DFT results

| crystal | symmetry | functional | remark | result | experiment |
|---|---|---|---|---|---|
| Sr$_2$ZnSn$_2$OS$_6$ | P-42$_1$m | hybrid DFT (HSE06) | - | computed minimum direct energy gap 3.21 eV | band gap = 3.52 eV (tetragonal) |
| ZB InP | - | hybrid DFT (HSE06) | - | computed bandgap energy 1.36 eV | band gap = 1.34 eV (zincblende, 298 K, direct) |
| CuAs2O4 | P42/mbc | RPBE | it relaxed far from the starting structure | formation energy per atom -0.90 eV atom⁻¹ | - |
| α-Cr | - | RPBE | - | average volume per atom 12.3 Å3/atom | volume = 11.99 Å³/atom (diffraction) |